Computed values

formula & symmetry & case & functional & remark & result & experimental value \\
\hline
tetragonal Rb2TiClBr5 & I4mm, #107 & - & HSE & - & mean atomic volume 33.2 Å³ per atom & - \\
Ag2IrBr6 & Fm-3m & on the lattice of K2IrBr6 & rMGGAC & - & DOS within ~0.2 eV of E_F 0.901 states/eV per atom & - \\
cubic GdO2 & Fm-3m, #225 & - & HSE & - & net spin moment 2.00 Bohr magnetons per atom & - \\
cubic Cr3Sn & Pm-3n, #223 & with the lattice vectors of Cr3Al & BEEF-vdW & - & largest local spin magnetic moment μ_spin 0.000 Bohr magnetons; Poisson's ratio (Voigt–Reuss–Hill average) 0.321; speed of sound (longitudinal, polycrystalline) 7.411 km s⁻¹; transverse sound velocity v_t of the polycrystalline aggregate 3.804 km s⁻¹; Θ_D (elastic) 552.0 K & - \\
cubic NbAg7 & Fm-3m, #225 & - & PET-OMat-S (machine-learned potential) & - & lowest q = 0 optical phonon frequency ν_opt (minus sign if imaginary) 64.02 cm-1 & - \\
monoclinic SnBr2I2 & C2/c, #15 & 2 GPa & r²SCAN+D3(BJ) & - & conduction-band effective mass 1.36 m_e & - \\
hexagonal CdTe & - & +3.6% shear, axes [11-20] and [1-100] & GGA-PBEsol & - & calculated bandgap 0.64 eV & CdTe (P63mc): band gap 1.47 eV (film, UV-Vis absorption) \\
monoclinic Al3AsSb2 & Cm, #8 & - & PET-MAD-S 1.6 (machine-learned potential) & - & ΔE_f -0.03 eV per atom & - \\
Ba2PtCuAl4 & Amm2 & - & HSE & - & ΔE_f -0.58 eV per atom & - \\
trigonal Cu2FeAlO4 & P-3m1, #164 & (10-10) biaxial strain, ε_∥ = +3%, ε_⊥ = 0 & GGA-PBEsol & doubtful & energy difference ΔE with respect to the unstrained lattice 25.93 meV atom⁻¹ & - \\
rhombohedral ordered RbMo0.5W0.5Cl6 & R-3m, #166 & biaxially strained by +4.5% in the (0001) plane & MGGAC & - & spin polarization P close to the Fermi level 92.42 %; largest local spin magnetic moment μ_spin 1.240 Bohr magnetons & - \\
rhombohedral Ca2Ni3Ga & R-3m, #166 & - & r²SCAN & - & bulk modulus 92 GPa & - \\
orthorhombic VTiAs2 & Pmc2_1, #26 & - & GGA-PBEsol & - & mean atomic volume 15.8 Å³ per atom & - \\
orthorhombic C13H9NSe & P2_12_12_1, #19 & 4 GPa & r²SCAN+D3(BJ) & - & mean atomic volume 8.7 Å³ per atom & C13H9NSe (P212121) at ambient pressure: volume 10.91 Å³/atom (163 K, diffraction) \\
cubic Ta3Pd & Pm-3n, #223 & - & PBEsol+DMFT & - & calculated bandgap 0.00 eV & - \\
trigonal ordered In0.5Al0.5BN2 & P3m1, #156 & - & MACE-MPA-0 (machine-learned potential) & - & lowest q = 0 optical phonon frequency ν_opt (minus sign if imaginary) 73.29 cm-1 & - \\
rhombohedral Y3Sc3Al2N8 & R3m, #160 & -0.75% axial strain in the [1-100] direction & GGA-PBEsol & - & energy difference ΔE with respect to the unstrained lattice 0.600 meV atom⁻¹; uniaxial normal stress (compression negative) -2.229 GPa & - \\
tetragonal Ta5Mn4Ni & P4/mmm, #123 & - & GGA-PBEsol & - & elastic stiffness c44 77.08 GPa; Poisson's ratio (Voigt–Reuss–Hill average) 0.343; speed of sound (longitudinal, polycrystalline) 5.103 km s⁻¹; transverse sound velocity v_t of the polycrystalline aggregate 2.493 km s⁻¹; Θ_D (elastic) 346.6 K & - \\
tetragonal Cu3Sn2Sb & P4/mmm, #123 & - & r²SCAN & - & reflectivity R(λ = 589 nm) 79.99 %; absorption index k at 589 nm 5.049; index of refraction at 193 nm 0.656; absorption index k at 193 nm 2.241 & - \\
HfTa2CrC3 & R3m & - & BEEF-vdW & doubtful: it includes the strain energy of another functional's geometry & ΔE_f -0.45 eV per atom & - \\
La4N2O3 & C2/m & - & HSE & - & shortest bond length from N to its first coordination sphere 2.330 Å; longest N bond length in the first coordination shell 2.371 Å & - \\
cubic SeS2 & Pa-3, #205 & - & PBEsol+D3(BJ) & - & mean atomic volume 18.7 Å³ per atom & - \\
trigonal Ba2CaO3 & P-3m1, #164 & - & HSE & - & ΔE_f -2.67 eV per atom & - \\
orthorhombic TaNbB3 & Amm2, #38 & +0.5% axial strain in the [010] direction & r²SCAN & - & DOS within ~0.2 eV of E_F 0.252 states/eV per atom; energy difference ΔE with respect to the unstrained lattice 0.306 meV atom⁻¹; uniaxial normal stress (compression negative) 2.022 GPa & - \\
B2 CoGa & Pm-3m & at 5 GPa & HSE & - & calculated bandgap 0.00 eV & - \\
orthorhombic GeC & Imm2, #44 & - & SevenNet-l3i5 (machine-learned potential) & doubtful: it includes the strain energy of another functional's geometry & ΔE_f 1.09 eV per atom & - \\
CaF2 & P63/mmc & - & PBEsol+D3 & - & mean atomic volume 11.5 Å³ per atom & CaF2 (Fm-3m): volume 13.59 Å³/atom (298 K, diffraction) \\
rhombohedral B5P2AsSb2 & R3m, #160 & ordering with R3m symmetry, 12% of pairs unlike & GGA-PBEsol & - & energy relative to the R3m ordering with 25% unlike pairs 0.487 meV atom⁻¹ & - \\
monoclinic Na2Al2As3 & P2_1/c, #14 & (010) biaxial strain, ε_∥ = +2.4%, ε_⊥ = 0 & PET-MAD-S 1.6 (machine-learned potential) & - & energy difference ΔE with respect to the unstrained lattice 6.489 meV atom⁻¹; mean biaxial stress (tension positive) 1.784 GPa & - \\
SbTeSe4 & C2/m & R-3m order & r²SCAN+D3(BJ) & - & calculated bandgap 0.00 eV & - \\
tetragonal UZn2Ge2 & I4/mmm, #139 & - & r²SCAN & - & DOS within ~0.2 eV of E_F 0.459 states/eV per atom; spin polarization P close to the Fermi level 35.22 %; largest local spin magnetic moment μ_spin 2.486 Bohr magnetons & - \\
tetragonal FeTi2BiO6 & I4mm, #107 & - & PET-OMat-S (machine-learned potential) & - & mean atomic volume 14.5 Å³ per atom & - \\